First-principles data

Within PBE, Nb3N2 (R-3m) is found to have a density of 8.102 g/cm³, a mean distance to the nearest neighbour of 2.175 Å, a lattice constant a of 3.114 Å, a lattice constant c of 22.45 Å and a mean distance from the Nb site to its first shell of neighbours of 2.191 Å.

Within SCAN, rock salt KF is found to have a volume of 18.6 Å³ per atom. Experimentally, KF (Fm-3m) has a volume of 19.11 Å³/atom (diffraction).